Calculated properties

Compound & Space group & Method & Mean atomic volume [Å³ per atom] & expt. \\
\hline
Li₂TlGaO₄ & I-42m, no. 121 & DFT-r2SCAN & 12 & - \\
CuFeBr₂Cl₂ & P1, no. 1 & r2SCAN+U+rVV10 & 26 & - \\
Cu₁₉Ge₁₆ & P1, no. 1 & DFT-r2SCAN & 15 & - \\
La₅Ru₂Te₂ & Cmce, no. 64 & r2SCAN+rVV10 & 29 & - \\
AuIn₅Te₈ & C2, no. 5 & r2SCAN+rVV10 & 35 & - \\
LiAgPuO₄ & Imma, no. 74 & r2SCAN+U & 14 & - \\
NbRhZn2 & F-43m & DFT-r2SCAN & 15 & - \\
MnCo₂ & I4/mmm, no. 139 & DFT-r2SCAN & 12 & - \\
HgS & Pmmn, no. 59 & r2SCAN+rVV10 & 25 & HgS (F-43m): volume = 25.05 Å³/atom (diffraction) \\
Ca₃Ga₃N₅ & P-1, no. 2 & DFT-r2SCAN & 14 & - \\
WMn₂Pt₉ & P4/mmm, no. 123 & DFT-r2SCAN & 15 & - \\
Ce₃CuS₆ & Cmc2₁, no. 36 & DFT-r2SCAN & 23 & - \\
Y₄RhCl₅ & C2/m, no. 12 & r2SCAN+rVV10 & 27 & - \\
BaIr3Si7 & R-3c & DFT-r2SCAN & 16 & - \\
YAgSn & P4/nmm & DFT-r2SCAN & 24 & - \\
ZrMn6Si6 & P6/mmm & DFT-r2SCAN & 13 & - \\
La₂CoRu₂ & Immm, no. 71 & DFT-r2SCAN & 21 & - \\
Y₂FeB₁₀ & Pbam, no. 55 & DFT-r2SCAN & 10 & - \\
Li3Y2USe6 & C2/m & DFT-r2SCAN & 24 & - \\
PtC₁₀N₂H₈Br₂Cl₂ & P-1, no. 2 & r2SCAN+rVV10 & 13 & volume = 13.07 Å³/atom (150 K, diffraction) \\
TiIr₂Pd & P4/mmm, no. 123 & DFT-r2SCAN & 14 & - \\
MgCo₂Sn₂ & Pmmn, no. 59 & DFT-r2SCAN & 17 & - \\
Fe2Rh5Ga & Pbam & DFT-r2SCAN & 14 & - \\
Ta₂Si₂O₈(SO₄) & Cc, no. 9 & DFT-r2SCAN & 15 & - \\
Li2HfTiPt2In2 & P-4m2 & DFT-r2SCAN & 16 & - \\
Zr6TiIn5 & P2/m & DFT-r2SCAN & 22 & - \\
Ag₂VO(P₂O₇) & P2₁/c, no. 14 & r2SCAN+U & 13 & volume = 12.59 Å³/atom (diffraction) \\
Rh4Si3Sb & Pm & DFT-r2SCAN & 15 & - \\
TmPaN₂Se & I4mm, no. 107 & DFT-r2SCAN & 18 & - \\
Cu₇GaSi₂ & I4/mmm, no. 139 & DFT-r2SCAN & 13 & - \\
C19H16CrO3Si & P-1 & r2SCAN+rVV10 & 11 & - \\
AgInSnSe4 & I-4 & r2SCAN+rVV10 & 28 & - \\